Computed values

Compound	Functional	Volume per atom [Å³ per atom]	observed
rock-salt calcium sulfide	PBEsol	22.3	volume 23.03 Å³/atom (diffraction)